Relaxed structures from a DFT study of Nb on Ge's site in GeSe (Pnma)

They can include metastable forms and reference structures, such as a clean host or a free molecule. Learned potentials proposed many of the starting structures, and made any amorphous part.

A periodic cell (Ge23NbSe24, charge +3), relaxed in DD-RSH-CAM:
48
Lattice="0 -3.7969 -9.0978 0 -11.3908 0 -10.9665 0 -4.5489" pbc="T T T"
Nb -8.156 -14.205 -11.482
Se -9.317 -8.486 -11.458
Se -9.499 -12.255 -11.391
Se -9.588 -4.713 -11.419
Ge -6.776 -8.468 -10.879
Ge -6.008 -12.033 -10.533
Ge -5.964 -4.94 -10.527
Ge -1.285 -8.562 -9.62
Se -7.067 -2.793 -9.178
Se -6.997 -10.259 -9.081
Se -3.75 -8.58 -9.052
Se -7.019 -6.681 -9.083
Se -3.869 -12.34 -9.02
Se -3.886 -4.789 -8.987
Ge -9.535 -10.396 -8.672
Ge -9.586 -6.591 -8.684
Ge -9.691 -2.779 -8.561
Ge -4.191 -10.398 -7.316
Ge -4.212 -6.79 -7.322
Ge -4.292 -2.847 -7.309
Se -9.36 -4.697 -6.958
Se -9.32 -12.268 -6.937
Se -9.353 -8.478 -6.934
Se -1.705 -10.458 -6.792
Se -1.722 -6.632 -6.783
Se -1.81 -2.846 -6.838
Ge -6.875 -12.343 -6.272
Ge -6.871 -8.352 -6.277
Ge -6.9 -4.646 -6.247
Ge -1.336 -12.375 -5.154
Ge -1.345 -4.695 -5.165
Ge -1.3 -8.543 -5.133
Se -7.034 -10.367 -4.57
Se -7.236 -6.552 -4.557
Se -7.27 -2.755 -4.568
Se -3.819 -12.391 -4.53
Se -3.791 -8.558 -4.537
Se -3.843 -4.769 -4.484
Ge -9.737 -2.86 -4.061
Ge -9.705 -6.567 -4.046
Ge -4.101 -10.463 -2.876
Ge -4.057 -6.689 -2.863
Ge -4.133 -2.874 -2.855
Se -1.658 -10.47 -2.276
Se -1.638 -6.652 -2.24
Se -1.714 -2.869 -2.193
Ge -1.294 -8.559 -0.611
Ge -1.337 -0.95 -0.587

A periodic cell (Ge23NbSe24, charge +2, net moment 1 μB), relaxed in DD-RSH-CAM:
48
Lattice="0 -3.7969 -9.0978 0 -11.3908 0 -10.9665 0 -4.5489" pbc="T T T"
Se -9.48 -12.321 -11.685
Se -9.489 -4.724 -11.635
Se -9.292 -8.52 -11.468
Ge -7.045 -12.357 -10.838
Ge -6.854 -8.476 -10.77
Ge -7.066 -4.612 -10.704
Ge -1.341 -8.621 -9.397
Se -7.326 -10.43 -9.167
Se -7.257 -6.572 -9.054
Se -7.54 -2.724 -9.071
Se -3.741 -12.47 -8.962
Se -3.845 -8.602 -8.996
Se -3.671 -4.77 -9.013
Ge -9.745 -10.374 -8.474
Ge -9.73 -6.592 -8.435
Ge -10.012 -2.789 -8.267
Ge -4.107 -10.526 -7.309
Ge -4.055 -6.697 -7.306
Ge -3.938 -2.958 -7.272
Se -1.588 -10.442 -6.876
Se -1.543 -6.716 -6.879
Se -1.334 -2.859 -6.939
Se -9.328 -4.724 -6.773
Se -9.429 -8.578 -6.67
Se -9.424 -12.134 -6.616
Ge -6.793 -4.641 -6.297
Ge -6.881 -12.213 -6.18
Ge -6.872 -8.537 -6.191
Ge -0.844 -4.832 -5.319
Ge -1.019 -12.29 -5.249
Ge -1.264 -8.58 -5.144
Se -3.56 -12.486 -4.68
Se -3.779 -8.571 -4.631
Se -7.073 -6.564 -4.602
Se -7.141 -2.783 -4.56
Se -7.493 -10.389 -4.52
Se -3.351 -4.784 -4.454
Nb -10.148 -10.441 -4.254
Ge -9.57 -6.52 -4.158
Ge -9.623 -2.929 -4.12
Ge -4.227 -10.573 -3.08
Ge -4.069 -6.671 -2.905
Ge -3.969 -2.89 -2.911
Se -1.798 -10.472 -2.383
Se -1.606 -6.728 -2.078
Se -1.521 -2.841 -2.024
Ge -1.385 -8.723 -0.626
Ge -1.345 -0.799 -0.625

A periodic cell (Ge23NbSe24, charge +1, net moment 2 μB), relaxed in DD-RSH-CAM:
48
Lattice="0 -3.7969 -9.0978 0 -11.3908 0 -10.9665 0 -4.5489" pbc="T T T"
Nb -10.148 -14.397 -13.177
Se -9.464 -12.374 -11.578
Se -9.262 -8.576 -11.43
Se -9.429 -4.827 -11.436
Ge -7 -12.364 -10.849
Ge -6.794 -8.516 -10.808
Ge -6.958 -4.621 -10.778
Ge -1.318 -8.586 -9.479
Se -7.23 -10.445 -9.165
Se -7.096 -6.575 -9.134
Se -7.395 -2.745 -9.076
Se -3.711 -12.421 -9.015
Se -3.819 -8.584 -9.018
Se -3.682 -4.768 -9.021
Ge -9.579 -6.573 -8.617
Ge -9.674 -10.362 -8.541
Ge -9.856 -2.784 -8.338
Ge -4.116 -10.512 -7.344
Ge -4.089 -6.7 -7.321
Ge -3.967 -2.908 -7.325
Se -9.347 -8.466 -6.887
Se -1.401 -2.881 -6.855
Se -1.606 -10.433 -6.826
Se -1.591 -6.688 -6.811
Se -9.296 -4.745 -6.835
Se -9.39 -12.133 -6.668
Ge -6.798 -4.661 -6.262
Ge -6.876 -12.201 -6.154
Ge -6.879 -8.548 -6.207
Ge -1.094 -12.292 -5.184
Ge -1.069 -4.819 -5.151
Ge -1.289 -8.565 -5.103
Se -3.647 -12.454 -4.639
Se -3.795 -8.562 -4.597
Se -7.129 -6.592 -4.596
Se -7.159 -2.79 -4.55
Se -7.517 -10.377 -4.528
Se -3.575 -4.763 -4.489
Ge -9.612 -6.61 -4.083
Ge -9.627 -2.921 -4.011
Ge -4.209 -10.539 -3.006
Ge -4.109 -6.68 -2.873
Ge -4.035 -2.868 -2.876
Se -1.754 -10.454 -2.37
Se -1.634 -6.668 -2.144
Se -1.548 -2.828 -2.082
Ge -1.31 -8.646 -0.634
Ge -1.341 -0.819 -0.625

A periodic cell (Ge23NbSe24, net moment 3 μB), relaxed in DD-RSH-CAM with forces of up to 0.10 eV/Å left:
48
Lattice="0 -3.7969 -9.0978 0 -11.3908 0 -10.9665 0 -4.5489" pbc="T T T"
Ge -9.64 -10.412 -13.095
Ge -9.684 -6.645 -13.081
Nb -10.368 -14.225 -12.849
Se -9.426 -12.256 -11.392
Se -9.257 -8.529 -11.426
Se -9.42 -4.805 -11.378
Ge -6.923 -12.317 -10.973
Ge -6.904 -4.68 -10.987
Ge -6.762 -8.504 -10.87
Ge -1.248 -8.555 -9.522
Se -7.131 -2.816 -9.271
Se -7.102 -10.437 -9.223
Se -7.036 -6.576 -9.216
Se -3.658 -12.414 -8.977
Se -3.741 -8.565 -9.013
Se -3.602 -4.745 -9.019
Ge -9.564 -10.408 -8.677
Ge -9.514 -6.615 -8.715
Ge -9.572 -2.865 -8.689
Ge -4.105 -10.48 -7.329
Ge -4.091 -6.665 -7.344
Ge -4.058 -2.908 -7.331
Se -9.294 -12.361 -7.041
Se -9.317 -8.497 -6.979
Se -9.252 -4.742 -6.99
Se -1.637 -10.43 -6.712
Se -1.628 -6.662 -6.721
Se -1.552 -2.86 -6.679
Ge -6.834 -4.704 -6.268
Ge -6.925 -12.199 -6.196
Ge -6.936 -8.627 -6.189
Ge -1.26 -12.28 -5.013
Ge -1.34 -8.545 -5.006
Ge -1.196 -4.822 -5
Se -3.778 -12.419 -4.559
Se -7.761 -10.441 -4.584
Se -7.192 -6.625 -4.601
Se -7.238 -2.797 -4.608
Se -3.847 -8.546 -4.542
Se -3.677 -4.763 -4.392
Ge -4.235 -10.498 -2.914
Ge -4.112 -6.703 -2.771
Ge -4.042 -2.844 -2.747
Se -1.75 -10.436 -2.361
Se -1.598 -6.698 -2.107
Se -1.53 -2.817 -2.118
Ge -1.268 -8.698 -0.593
Ge -1.217 -0.795 -0.625

A periodic cell (Ge23NbSe24, charge -1, net moment 2 μB), relaxed in DD-RSH-CAM with forces of up to 0.20 eV/Å left:
48
Lattice="0 -3.7969 -9.0978 0 -11.3908 0 -10.9665 0 -4.5489" pbc="T T T"
Ge -9.754 -10.419 -13.052
Ge -9.796 -6.625 -13.028
Nb -10.353 -14.229 -12.74
Se -9.266 -8.534 -11.402
Se -9.437 -12.247 -11.337
Se -9.418 -4.808 -11.318
Ge -6.908 -12.306 -10.984
Ge -6.897 -4.686 -11.004
Ge -6.762 -8.486 -10.893
Se -7.077 -2.815 -9.28
Se -7.059 -10.423 -9.232
Se -7.026 -6.571 -9.217
Se -3.519 -12.445 -9.007
Se -3.633 -8.565 -9.048
Se -3.505 -4.708 -9.004
Ge -9.514 -6.615 -8.751
Ge -9.531 -10.397 -8.715
Ge -9.537 -2.837 -8.732
Ge -3.991 -10.491 -7.39
Ge -3.966 -6.672 -7.363
Ge -4.021 -2.881 -7.32
Se -9.29 -12.348 -7.067
Se -9.298 -8.495 -7.009
Se -9.268 -4.729 -7.027
Se -1.586 -10.445 -6.674
Se -1.575 -6.637 -6.617
Se -1.557 -2.91 -6.573
Ge -6.949 -12.206 -6.171
Ge -6.956 -8.62 -6.156
Ge -6.869 -4.693 -6.24
Ge -1.329 -12.322 -4.949
Ge -1.379 -8.55 -4.946
Ge -1.362 -4.839 -4.703
Se -3.852 -12.4 -4.581
Se -3.904 -8.57 -4.564
Se -7.281 -6.615 -4.593
Se -7.325 -2.796 -4.593
Se -7.799 -10.444 -4.547
Se -3.877 -4.767 -4.51
Ge -4.197 -10.497 -2.896
Ge -4.134 -6.695 -2.82
Ge -4.068 -2.873 -2.789
Se -1.684 -10.443 -2.449
Se -1.651 -6.707 -2.294
Se -1.59 -2.826 -2.287
Ge -1.202 -4.768 -0.716
Ge -1.134 -8.953 -0.509
Ge -1.134 -0.526 -0.499

A periodic cell (Ge23NbSe24, charge -2, net moment 1 μB), relaxed in DD-RSH-CAM:
48
Lattice="0 -3.7969 -9.0978 0 -11.3908 0 -10.9665 0 -4.5489" pbc="T T T"
Ge -9.743 -10.398 -13.072
Ge -9.785 -6.618 -13.05
Nb -10.384 -14.225 -12.664
Se -9.249 -8.519 -11.409
Se -9.482 -12.198 -11.326
Se -9.413 -4.843 -11.302
Ge -6.95 -12.299 -11.009
Ge -6.881 -4.695 -11.031
Ge -6.749 -8.493 -10.878
Ge -1.063 -12.84 -9.495
Se -7.096 -2.816 -9.314
Se -7.073 -10.429 -9.221
Se -7.014 -6.567 -9.219
Se -3.483 -12.448 -8.977
Se -3.679 -8.566 -9.047
Se -3.452 -4.69 -8.99
Ge -9.503 -6.61 -8.769
Ge -9.553 -10.387 -8.699
Ge -9.552 -2.845 -8.742
Ge -4.002 -10.506 -7.381
Ge -3.968 -6.638 -7.375
Ge -3.982 -2.896 -7.305
Se -9.302 -12.36 -7.069
Se -9.299 -8.482 -7.007
Se -9.271 -4.733 -7.028
Se -1.598 -10.438 -6.673
Se -1.593 -6.634 -6.603
Se -1.503 -2.921 -6.489
Ge -6.858 -4.715 -6.272
Ge -6.965 -12.185 -6.173
Ge -6.968 -8.637 -6.158
Ge -1.399 -8.543 -4.952
Ge -1.364 -12.307 -4.914
Se -3.889 -12.398 -4.596
Se -3.921 -8.575 -4.557
Se -7.272 -6.626 -4.59
Ge -1.385 -4.825 -4.631
Se -7.313 -2.806 -4.624
Se -7.842 -10.445 -4.509
Se -3.911 -4.786 -4.532
Ge -4.219 -10.508 -2.879
Ge -4.148 -6.698 -2.815
Ge -4.107 -2.892 -2.818
Se -1.711 -10.421 -2.433
Se -1.689 -6.705 -2.299
Se -1.644 -2.853 -2.349
Ge -1.267 -4.766 -0.745
Ge -1.02 -0.43 -0.505

A periodic cell (Ge23NbSe24, charge -3), relaxed in DD-RSH-CAM:
48
Lattice="0 -3.7969 -9.0978 0 -11.3908 0 -10.9665 0 -4.5489" pbc="T T T"
Ge -9.779 -10.417 -13.044
Ge -9.939 -6.575 -13.008
Nb -10.345 -14.232 -12.656
Se -9.27 -8.531 -11.391
Se -9.459 -12.212 -11.313
Se -9.434 -4.844 -11.28
Ge -6.873 -4.727 -11.071
Ge -6.896 -12.315 -11.032
Ge -6.764 -8.502 -10.901
Ge -1.019 -12.831 -9.467
Ge -0.976 -4.215 -9.471
Se -7.049 -2.84 -9.348
Se -7.05 -10.447 -9.243
Se -7.018 -6.578 -9.238
Se -3.688 -8.567 -9.028
Se -3.384 -4.681 -8.98
Se -3.436 -12.438 -8.906
Ge -9.547 -10.418 -8.779
Ge -9.518 -6.622 -8.81
Ge -9.515 -2.841 -8.792
Ge -3.919 -6.622 -7.353
Ge -3.971 -10.507 -7.326
Ge -3.907 -2.893 -7.236
Se -9.295 -12.366 -7.121
Se -9.319 -8.507 -7.051
Se -9.305 -4.741 -7.071
Se -1.579 -10.42 -6.608
Se -1.57 -6.647 -6.573
Se -1.447 -2.878 -6.467
Ge -6.915 -4.699 -6.274
Ge -6.978 -12.214 -6.18
Ge -7.002 -8.651 -6.174
Ge -1.382 -12.297 -4.848
Ge -1.439 -8.548 -4.846
Se -3.906 -12.372 -4.59
Se -3.971 -8.554 -4.597
Se -7.316 -6.631 -4.611
Se -3.941 -4.761 -4.574
Ge -1.407 -4.781 -4.6
Se -7.436 -2.809 -4.638
Se -7.869 -10.46 -4.52
Ge -4.205 -6.682 -2.863
Ge -4.24 -10.454 -2.834
Ge -4.137 -2.878 -2.834
Se -1.773 -10.412 -2.419
Se -1.681 -2.871 -2.379
Se -1.755 -6.722 -2.308
Ge -1.311 -4.784 -0.773

A periodic cell (Ge23NbSe24, charge +3), relaxed in r2SCAN+rVV10 with forces of up to 0.16 eV/Å left:
48
Lattice="0 -3.7969 -9.0978 0 -11.3908 0 -10.9665 0 -4.5489" pbc="T T T"
Nb -8.165 -14.2 -11.507
Se -9.322 -8.485 -11.452
Se -9.523 -12.247 -11.42
Se -9.585 -4.729 -11.44
Ge -6.781 -8.469 -10.889
Ge -5.994 -12.033 -10.53
Ge -5.951 -4.93 -10.522
Ge -1.295 -8.557 -9.62
Se -7.074 -2.788 -9.181
Se -7.016 -10.264 -9.098
Se -7.038 -6.671 -9.106
Se -3.856 -12.341 -9.008
Se -3.758 -8.58 -9.047
Se -3.873 -4.79 -8.972
Ge -9.541 -10.402 -8.665
Ge -9.588 -6.599 -8.67
Ge -9.688 -2.769 -8.543
Ge -4.192 -10.397 -7.313
Ge -4.217 -6.79 -7.318
Ge -4.287 -2.848 -7.304
Se -9.353 -4.699 -6.956
Se -9.323 -12.253 -6.914
Se -9.345 -8.496 -6.917
Se -1.707 -10.459 -6.796
Se -1.73 -6.628 -6.786
Se -1.801 -2.847 -6.839
Ge -6.87 -12.353 -6.286
Ge -6.864 -8.345 -6.293
Ge -6.891 -4.646 -6.249
Ge -1.341 -12.374 -5.156
Ge -1.355 -4.696 -5.162
Ge -1.307 -8.543 -5.139
Se -7.04 -10.365 -4.617
Se -7.232 -6.558 -4.567
Se -7.263 -2.75 -4.573
Se -3.815 -12.393 -4.516
Se -3.784 -8.562 -4.52
Se -3.848 -4.772 -4.471
Ge -9.726 -2.871 -4.065
Ge -9.697 -6.556 -4.047
Ge -4.094 -10.467 -2.866
Ge -4.065 -6.695 -2.851
Ge -4.134 -2.87 -2.841
Se -1.647 -10.471 -2.278
Se -1.642 -6.659 -2.232
Se -1.71 -2.855 -2.19
Ge -1.289 -8.57 -0.606
Ge -1.334 -0.938 -0.58
